Calculated properties

Task: estimate the DFT (r2SCAN) result for B$_{\mathrm{Ge}}$ in thortveitite-type Sc$_{2}$Ge$_{2}$O$_{7}$ (site fraction 1/6).
Answer: calculated largest energy gap near the Fermi level 3.485 eV and calculated HOMO-LUMO gap 1.127 eV

Q: What does hybrid DFT (HSE06) give for InGaAl4As6 (P3m1)?
A: The calculated largest energy gap near the Fermi level is 1.388 eV and the calculated HOMO-LUMO gap is 1.388 eV.

Task: estimate the HSE03 result for Cl$_{\mathrm{Br}}$ (site 3 of 5) in Li$_{4}$CuBr$_{5}$ (No. 160) (site fraction 1/15).
Answer: calculated largest energy gap near the Fermi level 3.139 eV and calculated HOMO-LUMO gap 3.139 eV

Task: estimate the DD-r2SCANH result for Co on the Cu site (Co$_\text{Cu}$) in stannite copper zinc germanium sulfide (I-42m) (1 out of 10) (remark: doubtful).
Answer: calculated largest energy gap near the Fermi level 0.878 eV
When undoped Cu2ZnGeS4 (stannite, I-42m) is measured, the band gap is 2.25 eV (300 K, direct).

Task: estimate the mTASK result for ordered K$_{0.5}$Na$_{0.5}$MgP (No. 99).
Answer: calculated largest energy gap near the Fermi level 3.670 eV and calculated HOMO-LUMO gap 3.670 eV

Task: estimate the B3PW91 result for TiS$_{3}$ (No. 11).
Answer: calculated largest energy gap near the Fermi level 1.413 eV and calculated HOMO-LUMO gap 1.413 eV
Experiment gives it a band gap of 1.07 eV (optical absorption).

Task: estimate the DFT (r2SCAN) result for Sr$_{3}$V$_{2}$O$_{8}$ (No. 166).
Answer: calculated largest energy gap near the Fermi level 4.101 eV and calculated HOMO-LUMO gap 4.101 eV
As measured, it has a band gap of 3.45 eV (powder, 295 K, UV-visible diffuse reflectance).

Q: What does DFT (PBEsol) give for RbAgO$_{2}$ (No. 63)?
A: The calculated largest energy gap near the Fermi level is 1.165 eV and the calculated HOMO-LUMO gap is 1.165 eV.

Task: estimate the DSH result for V$_{\mathrm{Sn}}$ (q = 0) in ordered Sn$_{0.5}$Ge$_{1.5}$SiN$_{4}$ (No. 166) (56-atom host supercell) (remark: doubtful).
Answer: calculated largest energy gap near the Fermi level 0.814 eV and calculated HOMO-LUMO gap 0.000 eV

Task: estimate the hybrid DFT (HSE06) result for Te substituting for I (site 1 of 2) in KScTl2I6 (R3) (1 in 18).
Answer: calculated largest energy gap near the Fermi level 1.731 eV, calculated HOMO-LUMO gap 1.133 eV, net spin magnetic moment per cell 1 μB and largest on-site spin moment 0.463 μB

Q: What does hybrid DFT (HSE06) give for Ga$_{5}$Al$_{2}$P$_{4}$Sb$_{3}$ (No. 8)?
A: The calculated largest energy gap near the Fermi level is 0.234 eV and the calculated HOMO-LUMO gap is 0.234 eV.

Task: estimate the evGW0@PBEsol result for Se substituting for O in CaSnO3 (R-3) (1 in 24).
Answer: calculated largest energy gap near the Fermi level 4.196 eV and calculated HOMO-LUMO gap 4.196 eV
When undoped CaSnO3 (R-3) is measured, the band gap is 4.4 eV (powder, optical absorption).

Task: estimate the hybrid DFT (HSE06) result for CdGePAs (No. 9).
Answer: calculated largest energy gap near the Fermi level 1.121 eV and calculated HOMO-LUMO gap 1.121 eV

Q: What does hybrid DFT (HSE06) give for Se substituting for Te (site 1 of 2) in Cu2ZnSiSTe3 (Cm) (1 in 12)?
A: The calculated largest energy gap near the Fermi level is 1.124 eV and the calculated HOMO-LUMO gap is 1.124 eV.

Q: What does PBEsol+U give for a two-dimensional structure of VPO$_{5}$?
A: The calculated largest energy gap near the Fermi level is 2.049 eV and the calculated HOMO-LUMO gap is 2.049 eV.

Q: What does DFT (r2SCAN) give for BaCdS$_{2}$ (No. 62) (remark: doubtful: this method may have relaxed the cell to another structure than the given one)?
A: The calculated largest energy gap near the Fermi level is 2.266 eV and the calculated HOMO-LUMO gap is 2.266 eV.

Task: estimate the DFT (PBEsol) result for Zn$_{\mathrm{Ga}}$ (site 3 of 3) in InGa$_{5}$P$_{6}$ (No. 25) (site fraction 1/10).
Answer: calculated largest energy gap near the Fermi level 1.133 eV and calculated HOMO-LUMO gap 0.000 eV

Task: estimate the hybrid DFT (HSE06) result for ordered BaZr$_{0.5}$Ti$_{0.5}$O$_{3}$ (No. 99).
Answer: calculated largest energy gap near the Fermi level 3.981 eV and calculated HOMO-LUMO gap 3.981 eV
Measurements on BaZr0.5Ti0.5O3 (alloy, Pm-3m) find a band gap of 3.3 eV (diffuse reflectance).

Q: What does DD-RSH-CAM give for Ba$_{\mathrm{i}}$ (q = 0) in Ba$_{3}$Ti$_{2}$PbO$_{9}$ (No. 164) (30-atom host supercell)?
A: The calculated largest energy gap near the Fermi level is 3.521 eV and the calculated HOMO-LUMO gap is 3.521 eV.

Task: estimate the rVV10 result for ordered GeS$_{0.5}$Te$_{0.5}$ (No. 26).
Answer: calculated largest energy gap near the Fermi level 0.869 eV and calculated HOMO-LUMO gap 0.869 eV

Q: What does hybrid DFT (HSE06) give for Ru$_{\mathrm{Ta}}$ in beta-Li$_{3}$TaO$_{4}$ (site fraction 1/4)?
A: The calculated largest energy gap near the Fermi level is 3.149 eV, the calculated HOMO-LUMO gap is 3.149 eV and the net spin magnetic moment per cell is 3 μB.
Measurements on undoped Li3TaO4 (C2/c) find a smallest direct gap of 4.85 eV (diffuse reflectance).

Q: What does AM05 give for ordered Rb$_{0.5}$Na$_{0.5}$TaO$_{3}$ (No. 123)?
A: The calculated largest energy gap near the Fermi level is 2.024 eV and the calculated HOMO-LUMO gap is 2.024 eV.

Task: estimate the hybrid DFT (HSE06) result for SnS2 (Fd-3m).
Answer: calculated largest energy gap near the Fermi level 2.147 eV and calculated HOMO-LUMO gap 2.147 eV
In the lab, SnS2 (CdI2 type, berndtite, P-3m1) shows a band gap of 2.2 eV.

Q: What does hybrid DFT (HSE06) give for Ga$_{\mathrm{As}}$ (q = 0) (site 2 of 3) in ordered GaP$_{0.125}$As$_{0.875}$ (No. 42) (32-atom host supercell)?
A: The calculated largest energy gap near the Fermi level is 0.800 eV and the calculated HOMO-LUMO gap is 0.000 eV.

Task: estimate the hybrid DFT (HSE06) result for ordered Ge$_{0.75}$Si$_{0.25}$ (No. 63).
Answer: calculated largest energy gap near the Fermi level 0.848 eV and calculated HOMO-LUMO gap 0.848 eV

Q: What does r2SCAN50 give for SrTa$_{2}$V$_{2}$O$_{11}$ (No. 8)?
A: The calculated largest energy gap near the Fermi level is 7.591 eV and the calculated HOMO-LUMO gap is 7.591 eV.

Q: What does DD-RSH-CAM give for Ga$_{3}$P$_{2}$As (No. 146)?
A: The calculated largest energy gap near the Fermi level is 1.961 eV and the calculated HOMO-LUMO gap is 1.961 eV.

Task: estimate the DFT (r2SCAN) result for V$_{\mathrm{O}}$ (q = 0) (next to 2 Al and 1 In) in ordered InGa$_{0.5}$Al$_{0.5}$O$_{3}$ (No. 1) (30-atom host supercell).
Answer: calculated largest energy gap near the Fermi level 1.678 eV and calculated HOMO-LUMO gap 1.678 eV

Q: What does hybrid DFT (HSE06) give for a neutral Ga-on-Al antisite in InGa3Al2P6 (C222) (24-atom cell)?
A: The calculated largest energy gap near the Fermi level is 2.290 eV and the calculated HOMO-LUMO gap is 2.290 eV.

Q: What does hybrid DFT (HSE06) give for Ca$_{\mathrm{Zn}}$ in zinc-blende ZnSe (No. 216) (site fraction 1/16)?
A: The calculated largest energy gap near the Fermi level is 2.454 eV and the calculated HOMO-LUMO gap is 2.454 eV.
Measurements on ZnSe (F-43m) find a band gap of 2.7 eV (p-type).

Q: What does MVS give for Te$_{\mathrm{Zr}}$ in BaZrO$_{3}$ (No. 140) (site fraction 1/8)?
A: The calculated largest energy gap near the Fermi level is 1.812 eV and the calculated HOMO-LUMO gap is 1.812 eV.
In experiments on undoped BaZrO3 (cubic perovskite, Pm-3m), the band gap is 5.3 eV.

Q: What does hybrid DFT (HSE06) give for RbK2Ag3Sb2 (R-3m)?
A: The calculated largest energy gap near the Fermi level is 1.747 eV and the calculated HOMO-LUMO gap is 1.747 eV.